Q: What does PBE give for perovskite yttrium chromite (-1.5% equibiaxial strain in (001), other strain components zero) (remark: not the ground state)?
A: The magnetic moment is 0.6 μB/atom.

Q: What does HSE06@PBE give for vacancy-ordered double perovskite cesium tin(IV) iodide?
A: The calculated band gap is 1.0 eV.

Task: estimate the PBE result for Mg2Fe21Ge6 (space group Fm-3m).
Answer: largest spin moment on one atom 3.040 μB

Q: What does PBEsol give for GeBiGaS4 (space group I-4m2)?
A: The volume is 21 Å³/atom.

Task: estimate the PBE+D3(BJ) result for Hf3 S8 V1 (space group P2/m, No. 10) (+2% uniaxial deformation along [010], cell otherwise fixed).
Answer: density of states within about 0.4 eV of the Fermi level 0.300 states/eV per atom, spin polarisation near the Fermi level 79.42 %, largest spin moment on one atom 1.092 μB, energy relative to the unstrained cell 3.379 meV/atom and uniaxial stress, positive in tension 2.550 GPa

Task: estimate the GFN1-xTB (tight binding) result for Al4 As1 P2 Sb1 (space group Pmm2, No. 25) (uniaxial strain ε = +3% along [001]).
Answer: volume 22 Å³/atom

Q: What does PBEsol give for As1 In6 P5 (space group Cm, No. 8) (uniaxial strain ε = +1% along [001])?
A: The lattice constant a is 7.236 Å, the lattice constant b is 12.48 Å, the lattice constant c is 7.301 Å, the density is 4.924 g/cm³, the mean distance to the nearest neighbour is 2.550 Å and the shortest distance from As to its first shell of neighbours is 2.610 Å.

Task: estimate the AM05 result for Al1 Ga3 O6 (space group R3, No. 146).
Answer: calculated band gap 3.0 eV
Experimentally, Al0.5Ga1.5O3 (alloy, monoclinic beta, C2/m) has a band gap of 5.15 eV (film, XPS energy loss onset).